First-principles data

Formula & Symmetry & System & Functional & Result & measured \\
\hline
BaNaSF & P4/nmm & under uniaxial strain of +3.6% in the [001] direction, other dimensions fixed & RS-DDH & computed lowest direct band-gap energy E$_{dir}$ 5.146 eV & - \\
Ge4Si3C & Pm & - & MACE-MPA-0 (machine-learned potential) & V/N 19 Å³/atom & - \\
SnNi$_{10}$Si & C2/m & - & PET-OMat-S (machine-learned potential) & enthalpy of formation -0.2 eV atom⁻¹ & - \\
Ti3RuCoCu & P4mm & - & PBEsol & N(E) within ~0.4 eV of E$_{F}$ 0.924 states/eV per atom & - \\
NiCeO$_{3}$ & R$\bar{3}$c & - & HISS & total magnetic moment per atom 0.4 μB per atom & - \\
Cs2AgPBr6 & Fm-3m & - & r2SCAN & enthalpy of formation -1.2 eV atom⁻¹ & - \\
SnSbO$_{2}$I & I4mm & - & r2SCAN & V/N 21 Å³/atom & - \\
tetragonal perovskite TiBaO$_{3}$ & - & -1.6% (110) biaxial strain & r2SCAN & lowest q = 0 optical phonon frequency ν$_{opt}$ (minus sign if imaginary) -120.5 cm⁻¹; mean high-frequency relative permittivity 5.601; mean long-wavelength refractive index 2.367 & unstrained TiBaO3 (P4mm): refractive index 2.4 (average index); unstrained TiBaO3 (tetragonal perovskite, P4mm): electronic permittivity 5.3 (single crystal, ellipsometry) \\
NbTiPb$_{2}$O$_{6}$ & P4/mmm & +2% biaxial (001) strain at constant perpendicular cell length & SCAN+rVV10 & N(E) within ~0.2 eV of E$_{F}$ 0.273 states/eV per atom; E$_{strain}$ 13.66 meV/atom; mean in-plane stress (negative in compression) 8.280 GPa & - \\
SnBeSb$_{2}$ & I$\bar{4}$2d & - & PBEsol & arithmetic mean of the Voigt and Reuss shear moduli 30.77 GPa; isotropic Young's modulus in the Voigt–Reuss–Hill (VRH) scheme 77.05 GPa; stiffness matrix element C11 81.63 GPa; stiffness matrix element C12 38.73 GPa; stiffness matrix element C13 36.15 GPa; stiffness matrix element C33 80.90 GPa & - \\
SrAuH3 & R3m & - & r2SCAN & electron effective mass m* 0.33 m_e & - \\
In$_{4}$ZnCdO$_{8}$ & F$\bar{4}$3m & - & HSE06 & computed lowest direct band-gap energy E$_{dir}$ 2.769 eV & - \\